DFT results

- Sn$_{5}$In$_{3}$Pt$_{4}$Rh$_{2}$ (space group Pm): vdW-DF2 N(E) within ~0.4 eV of E$_{F}$ 0.385 states/eV per atom
- PdZr$_{6}$Se$_{2}$, thin (10$\bar{1}$0)-oriented layer, thickness t ≈ 13 Å (ordered-cell indices), Sn substitution at the outermost Zr sites: r2SCAN N(E) within ~0.2 eV of E$_{F}$ 0.528 states/eV per atom
- SnInAu(110) (space group F$\bar{4}$3m), 7.0 Å thick film: HSEsol+SOC (remark: doubtful: it includes the strain energy of another functional's geometry) surface formation energy 0.75 J/m²
- BiAgLa$_{2}$ (space group P4/mmm), point defect Cd$_{\mathrm{Ag}}$, 1/8 substitution: optB88-vdW (remark: doubtful: it includes the strain energy of another functional's geometry) energy of substitution -0.13 eV
- PtBaN (space group P4$_{2}$/mmc), point defect O$_{\mathrm{i}}^{0}$, 24-atom supercell, elemental reference states: HSE06 (remark: doubtful: it includes the strain energy of another functional's geometry) E$_{f}$ -0.99 eV
- ordered Ga$_{0.2}$Al$_{0.8}$P$_{0.4}$Sb$_{0.5}$As$_{0.1}$ (space group C2): PBEsol reciprocal of the direction-averaged inverse hole effective mass 0.200 m₀, energy relative to the composition-weighted average of GaAl$_{4}$P$_{2}$As$_{3}$ and GaAl$_{4}$P$_{2}$Sb$_{3}$ in their Imm2 forms 9.854 meV per atom
- Ti$_{2}$Si$_{2}$MoC$_{5}$ (space group R3m), point defect Ga$_{\mathrm{Si}}$ (site 2 of 2), 1/8 substitution: r2SCAN energy of substitution 1.11 eV
- Rb2PdP2 (space group Cmcm), (100) surface, 6.5 Å film: HSEsol electron affinity 0.67 eV
- AlFe$_{2}$(0001) (space group P$\bar{3}$m1), 10.2 Å thick film: r2SCAN theoretical VBM–CBM gap 0.00 eV
- TaS2, Br substituting for S in a sheet, 1 in 24: r2SCAN+SOC work function Φ 5.32 eV
- sodium nickel oxide(100) (space group Pmmn), 5.6 Å thick film: r2SCAN (remark: doubtful: the gap is so narrow that the bands may be crossed or inverted) theoretical VBM–CBM gap 0.05 eV
- TaWCo3 (space group Cc): EAM (force field) (remark: doubtful: it relaxed to a cell whose proportions differ from the given one's by over 8%) VRH shear modulus G 79.26 GPa, Young's modulus (Voigt–Reuss–Hill average) 213.8 GPa, ω$_{max}$(Γ) of the simulation cell 339.3 1/cm, energy relative to the composition-weighted average of Ta$_{2}$Co$_{3}$ and W$_{2}$Co$_{3}$ in their Fdd2 forms -6.646 meV per atom, Poisson's ratio (Voigt–Reuss–Hill average) 0.349, isotropic aggregate V$_{P}$ 5.006 km/s
- ordered Cd$_{0.2}$Zn$_{0.8}$Te(100) (space group I$\bar{4}$), 9.7 Å thick film: WC ionization energy 5.12 eV
- Ga$_{2}$V$_{2}$Nb (space group C2/m): r2SCAN a 9.013 angstrom, b-axis length 3.400 angstrom, length of lattice vector c 6.581 angstrom, density 7.462 g/cm³, mean NN distance 2.641 angstrom, ∠(a, c) of the conventional cell 132.5 deg
- ordered SnS$_{1.5}$Se$_{0.5}$ (space group C2/m), two-dimensional crystal, thickness 1 layer: HSE06+D3 electron affinity 4.96 eV
- Pt$_{3}$Ni$_{5}$Rh$_{6}$ (space group Amm2): r2SCAN theoretical VBM–CBM gap 0.00 eV
- CdSbI (space group P2$_{1}$/m), two-dimensional crystal, thickness 1 layer: r2SCAN+D3(BJ) cleaving energy 0.19 J/m²
- VY$_{2}$AsO$_{8}$ (space group I$\bar{4}$m2): PBEsol bulk modulus K 137 GPa
- thortveitite-type scandium disilicate, point defect Ta$_{\mathrm{Sc}}$, 1/6 substitution: r2SCAN (remark: doubtful) largest local magnetic moment (spin contribution) 0.979 μB
- CaSnO3 (space group R-3): HSE06 theoretical largest energy gap near the Fermi level 4.796 eV, theoretical E$_{LUMO}$ − E$_{HOMO}$ 4.796 eV [experiment: band gap = 4.4 eV (powder, optical absorption)]
- RbSnCl3 (space group P21/m), (100) surface, 16.5 Å film: PBEsol theoretical VBM–CBM gap 3.04 eV
- TiBa$_{2}$Se$_{4}$(100) (space group I4/mmm), 9.8 Å thick film: optB88-vdW ionization energy 4.48 eV
- lithium metathioborate (space group I$\bar{4}$2d): PBEsol static dielectric constant 8.0
- MgTiZn2 (space group P4/mmm): HSEsol N(E) within ~0.4 eV of E$_{F}$ 0.404 states/eV per atom
- Ti$_{5}$C$_{3}$Si$_{2}$ MAX phase, point defect Ta$_{\mathrm{Ti}}$ (site 1 of 3), 1/20 substitution: r2SCAN energy of substitution 0.23 eV
- Ni3Pt3Al2 (space group Fmmm): PET-OMat-S (machine-learned potential) cell volume per atom 13.3 Å3/atom
- Ca$_{5}$Ge$_{3}$O (space group Fmmm), point defect Si$_{\mathrm{Ge}}$ (8-fold site), 1/12 substitution: r2SCAN+rVV10 N(E) within ~0.4 eV of E$_{F}$ 0.522 states/eV per atom
- MnNb$_{5}$(110) (space group P4/mmm), 9.0 Å thick film: PBEsol N(E) within ~0.2 eV of E$_{F}$ 1.117 states/eV per atom
- Ga$_{2}$BAs$_{3}$(100) (space group I$\bar{4}$m2), 3.8 Å thick film: r2SCAN electron affinity 3.69 eV
- CoCa$_{2}$TeO$_{6}$ (space group P2$_{1}$/c), point defect Ca$_{\mathrm{Co}}^{0}$, 40-atom supercell, elemental reference states: r2SCAN (remark: doubtful: the cell isn't fully relaxed) E$_{f}$ -4.19 eV
- aluminum nitride (space group P4$_{2}$/mnm), point defect In$_{\mathrm{Al}}$, 1/32 substitution: PBEsol energy of substitution 3.47 eV
- AgBi2O3F (space group P21/m), (010) surface, 7.1 Å film: PBEsol theoretical lowest direct bandgap 2.084 eV